Calculated properties

## C2H6Cl5SeTa in Cmc2_1, (001) biaxial strain, ε = +1%
HSE06+D3 results
theoretical bandgap: 3.33 eV

## BaO4Ru in I4_1/amd, same cell size and shape as CaRuO4
r2SCAN results
strong optical absorption onset E_onset at 10 μm⁻¹: 3.559 eV
reflectance at 589 nm: 15.72 %
refractive index at a wavelength of 589 nm: 2.281
extinction coefficient at 589 nm: 0.246
refractive index at a wavelength of 193 nm: 1.917
extinction coefficient at 193 nm: 1.478

## AuBr6CuK2 in I4/mmm
r2SCAN results
remark: doubtful: the result may have an error that comes from the set-up or the analysis
reflectance at 589 nm: 21.02 %

## AlB2-type TaB2 in P6/mmm, -1% uniaxial strain along [0001]
PBEsol results
mean density of states in a window of roughly ±0.2 eV centred on E_F: 0.316 states/eV per atom
mean Fermi speed: 9.047 10⁵ m/s
total energy per atom referenced to zero strain: 1.108 meV atom⁻¹
σ (uniaxial, tension positive): -3.762 GPa

## Fe3Si2W in P4/mmm, pressurized to 3 GPa
PBEsol+DMFT results
largest long-lived d-shell local moment in the paramagnetic state: 0.168 Bohr magnetons
maximum instantaneous local moment of a d shell: 1.640 Bohr magnetons
QP mass enhancement: 1.256

## ScCuP2Se6 in P-31c, on the lattice of ScAgP2Se6
HSE06+D3(BJ) results
theoretical smallest direct gap: 1.930 eV

## ScTiFe2C in P4/mmm
PBEsol results
E_f: -0.19 eV per atom

## MnO4Zr in P2_1/c
HSE06 results
theoretical bandgap: 2.32 eV

## Cs2La2SSe3 in P3m1
optPBE-vdW results
elastic constant C13: 20.44 GPa
elastic constant C33: 57.17 GPa
elastic constant C44: 18.21 GPa
ν_H: 0.270
polycrystalline longitudinal elastic wave velocity v_l: 3.498 km s⁻¹
aggregate shear-wave velocity V_S: 1.963 km s⁻¹

## Al4As3Sb in R3m
HSE06 results
theoretical bandgap: 1.27 eV

## AuLaO3 in Pm-3m
vdW-DF-cx results
atomic volume: 14.1 Å3/atom
experiment: AuLaO3 (Pbcm): volume = 15.02 Å³/atom (diffraction)

## MnFeIr2Co2In2 in I222
PBEsol+DMFT results
largest long-lived d-shell local moment in the paramagnetic state: 3.724 Bohr magnetons
maximum instantaneous local moment of a d shell: 3.864 Bohr magnetons

## Co3Ni4RuSi4 in Cc
r2SCAN+rVV10 results
theoretical bandgap: 0.00 eV

## GeMn2Rh3 in P6_3/mmc, same cell size and shape as Mn2Co3Ge
HSE12s results
mean density of states in a window of roughly ±0.4 eV centred on E_F: 0.556 states/eV per atom
spin polarisation of the electronic states near the Fermi level: -4.77 %
maximum spin magnetic moment on a single atom: 4.579 Bohr magnetons

## CoFeSi in Pnma
MACE-MPA-0 (machine-learned potential) results
atomic volume: 11.0 Å3/atom

## AlInIr2Zr2 in P-6m2
PET-OMAD-S (machine-learned potential) results
E_f: -0.61 eV per atom

## C6H8N10O10 in P-1
B3PW91 results
theoretical smallest direct gap: 3.953 eV

## SrSnP2O8 in C2/m
SevenNet-l3i5 (machine-learned potential) results
lowest zone-centre optic mode frequency (negative when imaginary): -28.59 cm-1

## Cs2CoSeSF in Cm, +2% uniaxial strain along [11-20], other dimensions held
HSE06 results
theoretical smallest direct gap: 1.965 eV
total energy per atom referenced to zero strain: 2.617 meV atom⁻¹
σ (uniaxial, tension positive): 1.771 GPa

## Ti4Mo in I4/m, +1.5% uniaxial strain along [100]
PBEsol results
atomic volume: 16.2 Å3/atom

## FeIr3 in Pm-3m
PBEsol results
mean density of states in a window of roughly ±0.4 eV centred on E_F: 1.103 states/eV per atom
maximum spin magnetic moment on a single atom: 2.239 Bohr magnetons

## C2O6S2Sb2 in C2/c, pressurized to 6 GPa
r2SCAN+D3(BJ) results
atomic volume: 14.5 Å3/atom

## NaPb2RbSb2 in P3m1
PBEsol results
compression modulus: 21 GPa

## CuNa2S4Sb in Amm2, +3% (001) biaxial strain, out-of-plane dimension fixed
PBEsol+DMFT results
largest long-lived d-shell local moment in the paramagnetic state: 0.059 Bohr magnetons
maximum instantaneous local moment of a d shell: 0.396 Bohr magnetons
QP mass enhancement: 1.016